Q: What does DFT (PBEsol) give for the (010) surface plane of Ba3CaMg [Cmcm, No. 63] (12.1 Å slab)?
A: The calculated band gap is 0.0 eV.

Q: What does hybrid DFT (HSE06) give for the (001) surface of MgV5Ru6 [Immm] (12.6 Å film) (remark: doubtful: it includes the strain energy of another functional's geometry)?
A: The surface energy is 2.9 J/m2.

Q: What does DFT (PBEsol) give for a bismuth-for-titanium substitution (Bi_Ti) in L12 TiCo3 (substituted fraction x = 1/8) (remark: doubtful)?
A: The net spin moment of the cell is 19.28 μB.

Q: What does DFT-LDA give for AgCrO3F [C2/m]?
A: The mean electron mass is 3.02 m_e.

Task: estimate the SevenNet-0 (machine-learned potential) result for a neutral missing tantalum atom (v_Ta) (next to 10 Ir and 2 Ta) in Ta3Ir5 [Cmmm, No. 65] (32-atom supercell, Ir-rich conditions).
Answer: defect formation energy 0.8 eV

Task: estimate the DFT (PBEsol) result for the (010) surface plane of Ag3Cd2BiO6 [C2/m, No. 12] (10.1 Å slab).
Answer: surface energy 0.5 J/m2

Task: estimate the DFT (r2SCAN) result for Ba2Zn2GeSi [P-6m2].
Answer: volume 27 Å³/atom

Task: estimate the EAM (force field) result for the (101) surface plane of MgZr3Co2 [P4/mmm, No. 123] (11.8 Å slab).
Answer: surface energy 1.8 J/m2

Task: estimate the DFT (r2SCAN) result for neutral gold on the lanthanum site (Au_La) in Ba3LaAu4 [P4/mmm, No. 123] (supercell of 32 atoms).
Answer: mean outward shift of the defect site's first shell of neighbours 0.068 Å and largest shift of a host atom 0.489 Å

Q: What does LAK give for Hf2GeAs3 [P-4m2, No. 115]?
A: The density of states within about 0.4 eV of the Fermi level is 0.288 states/eV per atom.

Task: estimate the r²SCAN+rVV10 result for Ge substituting for Al in MgAl2O4 spinel [Fd-3m] (1 in 16).
Answer: net spin moment of the cell 1 μB and largest spin moment on one atom 0.355 μB

Q: What does hybrid DFT (HSE06) give for ScGaO3 [C2/c, No. 15]?
A: The energy of formation is -2.9 eV/atom.

Task: estimate the DFT (PBEsol) result for In substituting for Zn in Mn2RuZnN [P4/mmm] (1 in 8).
Answer: density of states within about 0.4 eV of the Fermi level 0.702 states/eV per atom, net spin moment of the cell 0.000 μB and largest spin moment on one atom 2.066 μB

Task: estimate the EAM (force field) result for TaWCo4 [P63mc, No. 186].
Answer: shear modulus (Hill average) 68.93 GPa, Young's modulus (Hill average) 186.1 GPa, elastic constant C11 313.2 GPa, elastic constant C12 158.5 GPa, elastic constant C13 150.6 GPa and elastic constant C33 318.6 GPa

Q: What does MACE-MPA-0 (machine-learned potential) give for Ni2AlP [P21/c, No. 14] (remark: without LO-TO splitting)?
A: The top optical phonon is 386 cm-1.

Q: What does rev-vdW-DF2 give for NbB3 [C2/c, No. 15]?
A: The density of states within about 0.4 eV of the Fermi level is 0.254 states/eV per atom.

Task: estimate the DFT (PBEsol) result for CsAlSe2 [C2/c, No. 15].
Answer: lowest optical phonon at the zone centre (negative if imaginary) 30.38 cm⁻¹, mean electronic relative permittivity 4.138 and long-wavelength refractive index (mean over directions) 2.034

Q: What does DFT (PBEsol) give for the (110) surface of Ti3Mo [Imma] (4.5 Å film)?
A: The work function is 4.4 eV.

Q: What does PET-OMat-S (machine-learned potential) give for neutral aluminum on the copper site (Al_Cu) (site 2 of 2) in Ru2Cu3Al10 [P-1, No. 2] (30 atoms per supercell, pure elements as reference)?
A: The defect formation energy is 0.8 eV.

In the lab, Ga2Te5 (I4/m) shows a smallest direct gap of 1.36 eV (film, optical absorption corrected for scattering).
Q: What does hybrid DFT (HSE06) give for Ga2Te5 [I4/m, No. 87]?
A: The calculated widest gap near the Fermi level is 1.628 eV and the calculated gap between filled and empty levels is 1.628 eV.

Task: estimate the DFT (r2SCAN) result for the (001) surface plane of Cd2CuP2O8 [P-1, No. 2] (19.5 Å slab).
Answer: surface energy 0.5 J/m2

Q: What does LAK give for the (11-20) surface plane of ZnHfN2 [R-3m, No. 166] (9.9 Å slab) (remark: doubtful: it includes the strain energy of another functional's geometry)?
A: The surface energy is 1.3 J/m2.

Task: estimate the DFT (r2SCAN) result for NiIn3 [P42/mnm, No. 136].
Answer: density 7.914 g/cm³, mean distance to the nearest neighbour 2.618 Å, lattice constant a 6.845 Å, lattice constant c 7.221 Å and mean distance from Ni to its 9 nearest neighbours 2.706 Å

Task: estimate the DFT (r2SCAN) result for the (100) surface plane of HfTiTa2Ge2 [I4mm, No. 107] (5.7 Å slab).
Answer: mean distance to the nearest neighbour 2.692 Å, distance between the film's outermost nuclei 3.954 Å and shortest distance between two atoms 2.551 Å